First-principles data

- CdI2-type magnesium iodide (P-3m1, no. 164), +2.4% biaxial strain in the (0001) plane, other dimensions held: vdW-DF2 (remark: without LO-TO splitting) maximum zone-center phonon frequency (no LO-TO splitting) 241 cm⁻¹
- chalcopyrite silver aluminum selenide, on the lattice of AgGaSe2: DFT-PBE hole conductivity effective mass (directional harmonic mean) 0.365 m₀
- alpha-Si3N4 (P31c), +1% biaxial strain in the (0001) plane, other dimensions held: DFT-PBE calculated min. direct gap 4.572 eV; vs measured: unstrained Si3N4 (P31c): optical gap 5.6 eV (powder, diffuse reflectance edge)
- zinc-blende SiGe (F-43m, no. 216), at 4 GPa: HSE06@PBE calculated Eg 0.99 eV; vs measured: Si0.5Ge0.5 (alloy, amorphous): optical gap 1.45 eV (film, hydrogenated a-Si,Ge:H, about 50 at.% Ge, glow discharge, Tauc plot)
- Sr2HfTiO6 (I4/m, no. 87): PW91 formation energy from the elements -3.40 eV atom⁻¹
- In5AlN6 (Cm, no. 8): DFT-PBEsol mean Al-site bond distance (CN = 4) 1.955 Å
- Bi4MnGa7O18 (P2, no. 3): PBE+U formation energy from the elements -2.05 eV atom⁻¹
- CuCr2O4 (Fd-3m): DFT-PBE (remark: doubtful: it includes the strain energy of another functional's geometry) formation energy from the elements -1.62 eV atom⁻¹; vs measured: CuCr2O4 (tetragonal, I41/amd): formation enthalpy -1293.3 kJ/mol (298 K)
- Ru2RhPt (P3m1, no. 156): optB88-vdW (remark: doubtful: it includes the strain energy of another functional's geometry) formation energy from the elements 0.05 eV atom⁻¹
- Pb2F3Cl (R3m, no. 160): DFT-PBEsol incompressibility 43 GPa
- cubic perovskite KMgF3 (Pm-3m): DFT-PBEsol V/N 12.7 Å3/atom; vs measured: volume 12.70 Å³/atom (diffraction)
- SrZrPd4Al4 (P4mm, no. 99), on the lattice of SrZrPd4Ga4: rev-vdW-DF2 calculated Eg 0.00 eV
- zinc-blende aluminum phosphide, +1.5% shear strain between [110] and [001]: DFT-PBEsol (remark: doubtful) conduction-band effective mass 0.32 m₀
- GeSi2N4 (Pm, no. 6), +2% uniaxial strain along [010]: DFT (LDA) lattice constant a 7.699 Å, lattice constant b 3.016 Å, lattice constant c 7.706 Å, theoretical density 3.951 g/cm^3, mean NN distance 1.752 Å, shortest bond length from Si to its first coordination sphere 1.716 Å
- Au2SiP2 (Cmcm): DFT-r2SCAN density of electronic states g(E) within roughly 0.2 eV on either side of the Fermi level 0.310 states/eV per atom
- B2 HfCo (Pm-3m), on the lattice of HfRu: SCAN density of electronic states g(E) within roughly 0.2 eV on either side of the Fermi level 0.373 states/eV per atom, avg. Fermi velocity vF 5.848 10⁵ m/s, spin polarization near the Fermi level 46.60 %, largest atomic spin magnetic moment 1.456 μB
- Cd3Be3S4Se2 (P3m1, no. 156): PET-OMAD-S (machine-learned potential) formation energy from the elements -0.67 eV atom⁻¹
- Sn3SiO8 (C2/m, no. 12): optB88-vdW hole conductivity effective mass (directional harmonic mean) 1.522 m₀
- Ni3Sn4 (C2/m, no. 12), -1% uniaxial strain along [001]: DFT-PBEsol density of electronic states g(E) within roughly 0.2 eV on either side of the Fermi level 0.409 states/eV per atom, energy difference ΔE with respect to the unstrained lattice 0.788 meV per atom, axial stress under uniaxial loading (tensile positive) -1.401 GPa
- Hf3TiS5Se3 (P3m1, no. 156): optB88-vdW (remark: doubtful: it includes the strain energy of another functional's geometry) formation energy from the elements -1.63 eV atom⁻¹
- In3P2As (P3m1): PET-OMat-S (machine-learned potential) V/N 27.5 Å3/atom
- Zr2Se3S, 2D sheet, +3% biaxial strain in its plane: DFT (LDA) conduction-band effective mass 0.42 m₀
- Hf3CrC2N2 (P4mm, no. 99), -1% biaxial strain in the (001) plane: DFT-PBE density of electronic states g(E) within roughly 0.2 eV on either side of the Fermi level 0.226 states/eV per atom, spin polarization near the Fermi level 14.97 %, largest atomic spin magnetic moment 2.628 μB, average in-plane stress (σxx + σyy)/2 (tensile > 0) -5.732 GPa
- Li2MnFeO4 (P2, no. 3), -1% biaxial strain in the (001) plane: DFT-PBEsol magnetic moment 0.00 Bohr magnetons per atom
- hexagonal-diamond germanium (P6_3/mmc, no. 194), -2.25% uniaxial strain along [11-20]: DFT-PBE (remark: without LO-TO splitting) maximum zone-center phonon frequency (no LO-TO splitting) 287 cm⁻¹; vs measured: unstrained Ge (4-layer polytype, P63/mmc): highest zone-centre phonon 299 cm⁻¹ (powder, Raman)
- Li3NbS4 (P-43m, no. 215), +2.25% biaxial strain in the (001) plane: DFT-PBEsol V/N 28.3 Å3/atom
- Mn2PtPd (Pmmm, no. 47): DFT-r2SCAN magnetic moment 0.00 Bohr magnetons per atom
- h-boron nitride (P6_3/mmc, no. 194), -2% biaxial strain in the (0001) plane: HSE06@PBE calculated min. direct gap 5.004 eV; vs measured: BN (hexagonal (layered), P63/mmc): smallest direct gap 6.42 eV (film, 300 K, photocurrent excitation spectroscopy)
- SnSi3CGe3 (Cm, no. 8), +2.4% uniaxial strain along [001]: DFT-PBE lattice constant a 12.63 Å, lattice constant b 3.855 Å, lattice constant c 6.868 Å, theoretical density 4.358 g/cm^3, mean NN distance 2.215 Å, shortest bond length from C to its first coordination sphere 1.914 Å
- ZnSnPAs (I212121): MACE-MPA-0+D3(BJ) (machine-learned potential) incompressibility 74 GPa
- Ga2Al2GeO8 (Cm, no. 8), +1.6% biaxial strain in the (001) plane: DFT-PBE energy difference ΔE with respect to the unstrained lattice 5.314 meV per atom, average in-plane stress (σxx + σyy)/2 (tensile > 0) 5.171 GPa
- HfSSe (P3m1, no. 156), +2% biaxial strain in the (0001) plane: PBE+D3(BJ) V/N 23.6 Å3/atom